DFT results

Crystal	Space group	System	Theory	Remark	Result	observed
tetragonal MgSrO2	P4/nmm, tetragonal	using the BaMgO2 cell parameters	MS2	-	computed minimum direct band gap 3.256 eV	-
monoclinic GaAlTe3	Cc, monoclinic	(100) plane strained biaxially by -1%	HSE06	-	computed minimum direct band gap 1.453 eV; ΔE vs. the undeformed cell 1.171 meV per atom; mean biaxial stress (tension positive) -0.597 GPa	-
trigonal ordered MgS0.5Te0.5	P3m1, trigonal	-3% [0001] uniaxial strain, lateral dimensions fixed	PBEsol+D3(BJ)	-	computed minimum direct band gap 1.480 eV	-
tetragonal ZnMg5O6	P-4m2, tetragonal	at a pressure of 6 GPa	SCAN	-	computed minimum direct band gap 2.854 eV	-
orthorhombic BiAgSCl2	Cmcm, orthorhombic	-	r2SCAN	-	computed minimum direct band gap 1.314 eV	-
tetragonal Ga2CS	I-42d, tetragonal	-	HSE06	-	computed minimum direct band gap 2.545 eV	-
rhombohedral InScRb2Br6	R3, rhombohedral	using the K2ScInBr6 cell parameters	HSE06	-	computed minimum direct band gap 3.178 eV	-
cubic AgLiTe	F-43m, cubic	-	HSE06	-	computed minimum direct band gap 1.635 eV	-
orthorhombic SnSrSSe	Pmm2, orthorhombic	-	HSE06	-	computed minimum direct band gap 0.681 eV	-
orthorhombic ThSeF2	Pmmn, orthorhombic	using the ThSF2 cell parameters	revM06	-	computed minimum direct band gap 5.248 eV	-
rhombohedral BSe (boron monoselenide)	R-3m, rhombohedral	-	GW (G0W0@r2SCAN)	-	computed minimum direct band gap 4.359 eV	-
BeCdZn2S4	R3m	+3% biaxial strain in the (0001) plane	DSH	-	computed minimum direct band gap 3.512 eV	-
trigonal HgLaTlBr6	P312, trigonal	at a pressure of 1 GPa	r2SCAN	-	computed minimum direct band gap 2.213 eV	-
monoclinic N2S3O2	C2/c, monoclinic	at a pressure of 6 GPa	r2SCAN+D3(BJ)-ATM	-	computed minimum direct band gap 1.217 eV	-
tetragonal Li4OBr2	I4/mmm, tetragonal	+0.75% [110] uniaxial strain	r2SCAN	-	computed minimum direct band gap 5.585 eV	-
tetragonal ordered Sc0.5In0.25Al0.25N	P4mm, tetragonal	-	HSE06	-	computed minimum direct band gap 1.484 eV	-
monoclinic ZnAg2GeS3Te	Cm, monoclinic	-	HSE06	-	computed minimum direct band gap 1.121 eV	-
tetragonal TiGeO4	I-4m2, tetragonal	(001) plane strained biaxially by -1%	HSE06	-	computed minimum direct band gap 4.362 eV; ΔE vs. the undeformed cell 2.135 meV per atom; mean biaxial stress (tension positive) -3.277 GPa	-
rocksalt lead telluride	-	+1.2% [111] uniaxial strain	r2SCAN+rVV10	-	computed minimum direct band gap 1.020 eV	unstrained PbTe (rocksalt, Fm-3m): smallest direct gap 0.32 eV (300 K, direct)
trigonal SnTiZrS6	P3m1, trigonal	-	r2SCAN	-	computed minimum direct band gap 0.792 eV	-
CsLiSeO4	F-43m	-	DSH	-	computed minimum direct band gap 9.188 eV	-
tetragonal SnCaS2	P4/mmm, tetragonal	+3% equibiaxial strain in (001), other strain components zero	WC+SOC	doubtful: the gap is so narrow that the bands may be crossed or inverted	computed minimum direct band gap 0.112 eV	-
orthorhombic ordered Mg0.5Zn0.5O	Cmmm, orthorhombic	at a pressure of 3 GPa	HSE06	-	computed minimum direct band gap 3.839 eV	Mg0.5Zn0.5O (alloy, P63mc): band gap 4.5 eV (film)
Mg2CdZnO4	P-4m2	+3% biaxial strain in the (001) plane	sX-LDA	-	computed minimum direct band gap 2.791 eV	-
trigonal B4P3Sb	P3m1, trigonal	-	HSE06	-	computed minimum direct band gap 1.962 eV	-
triclinic Hg2PI2	P-1, triclinic	-	rev-vdW-DF2	-	computed minimum direct band gap 1.649 eV	-
ZnIn4N4S	R3m	+2% biaxial strain in the (0001) plane, other dimensions held	HSE06	-	computed minimum direct band gap 0.344 eV	-
tetragonal Cu2AgPS4	I-42m, tetragonal	-	GW (G0W0@PBE)	-	computed minimum direct band gap 2.136 eV	-
tetragonal ordered Mg0.5Hg0.5SiAs2	I-4, tetragonal	using the MgHgSi2P4 cell parameters	LDA	-	computed minimum direct band gap 1.319 eV	-
monoclinic ordered Cd0.5Zn0.5Se0.25S0.75	C2, monoclinic	-	HSE06	-	computed minimum direct band gap 2.367 eV; m_h* (harmonic average over directions) 0.359 m_0	-
SrAg2Se2	P-3m1	-	HLE16	-	computed minimum direct band gap 1.998 eV	-
tetragonal Ti2BiKO6	P4mm, tetragonal	-	PBEsol	-	computed minimum direct band gap 2.377 eV	K0.5Bi0.5TiO3 (alloy, P4mm): optical gap 3.01 eV (ceramic, direct, UV-visible)